{"formula": "α-As2Te3", "case": "two-dimensional structure, 2 layers", "xc": "PBE+D3(BJ)", "theoretical band gap [eV]": 0.52, "measured": "bulk As2Te3 (monoclinic, C2/m): band gap = 1.0 eV (0 K)"}
{"formula": "SrCaSn", "sg": "Pnma, #62", "xc": "HSE06@PBE", "theoretical band gap [eV]": 0.57}
{"formula": "hexagonal ZnS", "case": "(11-20) surface plane, 3.8 Å film", "xc": "GGA-PBE", "theoretical band gap [eV]": 3.10, "measured": "bulk ZnS (2H, P63mc): band gap = 3.91 eV (2 K, gap at Gamma)"}
{"formula": "zinc-blende AlAs", "case": "(110) surface plane, 10.1 Å film", "xc": "HSE06@PBE", "theoretical band gap [eV]": 1.44, "measured": "bulk AlAs (F-43m): band gap = 2.17 eV (298 K)"}
{"formula": "ordered Sn0.25Si0.75", "sg": "Fmm2, #42", "xc": "HSE06", "theoretical band gap [eV]": 0.61}
{"formula": "Hf2SnSiO8", "sg": "P-1", "xc": "GGA-PBE", "theoretical band gap [eV]": 3.00}
{"formula": "Bi2S3", "sg": "R-3m, #166", "case": "two-dimensional structure, 3 layers", "xc": "r2SCAN+D3(BJ)", "theoretical band gap [eV]": 1.07, "measured": "bulk Bi2S3 (orthorhombic, Pnma): band gap = 1.3 eV"}
{"formula": "rock-salt YN", "sg": "Fm-3m", "case": "(110) surface, 6.9 Å film", "xc": "HSE06", "theoretical band gap [eV]": 1.71, "measured": "bulk YN (Fm-3m): band gap = 1.5 eV"}
{"formula": "MgHgZnTe3", "sg": "P3m1, #156", "case": "(11-20) surface plane, 11.2 Å film", "xc": "PBE+D3", "theoretical band gap [eV]": 1.29}
{"formula": "Fe2PAsSe6", "sg": "Cm, #8", "xc": "optB88-vdW", "theoretical band gap [eV]": 0.00}
{"formula": "ordered Cd0.5Zn0.5S", "sg": "P3m1, #156", "case": "(11-20) surface plane, 6.0 Å film", "xc": "HSE06@PBE", "theoretical band gap [eV]": 3.20}
{"formula": "TiTe2", "sg": "R3m", "case": "sheet, 4 layers", "xc": "rev-vdW-DF2", "theoretical band gap [eV]": 0.00, "measured": "bulk TiTe2 (P-3m1): band gap = 0 eV (metallic, no gap)"}